We ran EAM (force field) on Fe<sub>5</sub>Pt<sub>3</sub>Ni<sub>2</sub> (space group P4/mmm) (-3% biaxial strain parallel to (100)) and found that its total energy per atom referenced to zero strain is 13.97 meV per atom and its avg. in-plane stress (+ = tension) is -5.942 GPa.

When NbO<sub>2</sub> (space group I4<sub>1</sub>/a) is calculated with PBE0@PBE, the calculated electronic band gap is 1.66 eV. When NbO2 (distorted rutile, body-centred tetragonal, I41/a) is measured, the band gap is 0.85 eV (film, optical absorption).

We ran HSE06+D3(BJ) on GaP and found that its calculated electronic band gap is 2.30 eV. In experiments on it, the band gap is 2.25 eV (p-type).

When an ultrathin sheet of Zr<sub>3</sub>Cl<sub>4</sub>F<sub>2</sub> is calculated with PBEsol, the calculated electronic band gap is 1.12 eV.

We ran PBE on Pr2TiAlO6 (space group R-3, #148) (-0.5% uniaxial deformation along [0001]) and found that its total magnetic moment per atom is 0.50 μB per atom.

We ran PBE on ZnInAlO<sub>4</sub> (space group Imma) (+2.25% shear, axes [100] and [001]) (remark: doubtful) and found that its harmonic mean of the directional hole effective masses is 1.579 mₑ.

When HfZr<sub>3</sub> (space group P6<sub>3</sub>/mmc) (-0.8% biaxial strain parallel to (0001)) is calculated with PET-OMAD-S (machine-learned potential), the volume per atom is 22.1 A^3/atom.

We ran PBEsol on NaTiNBr (space group R3m) and found that its volume per atom is 15.8 A^3/atom.

We ran PBE+D3(BJ) on InGaAsSb (space group R3m) (+3.6% biaxial strain parallel to (0001)) and found that its density of states within about 0.2 eV of the Fermi energy is 0.110 states/eV per atom, its total energy per atom referenced to zero strain is 20.27 meV per atom and its avg. in-plane stress (+ = tension) is 2.981 GPa.

We ran PBE on Au<sub>2</sub>InSnSb<sub>2</sub> (space group R3m) (-0.75% [0001] uniaxial strain) and found that its average lateral strain is 0.348 %.

When BaMn<sub>2</sub>HfO<sub>6</sub> (space group R3) is calculated with PET-OMat-S (machine-learned potential), the lowest Γ-point phonon frequency excluding acoustic modes (imaginary reported as negative) is 117.0 cm^-1.

When CaBe2Ge2-type LaIr<sub>2</sub>Si<sub>2</sub> (+2% [001] uniaxial strain) is calculated with PBE (remark: doubtful), the density of states within about 0.2 eV of the Fermi energy is 0.623 states/eV per atom.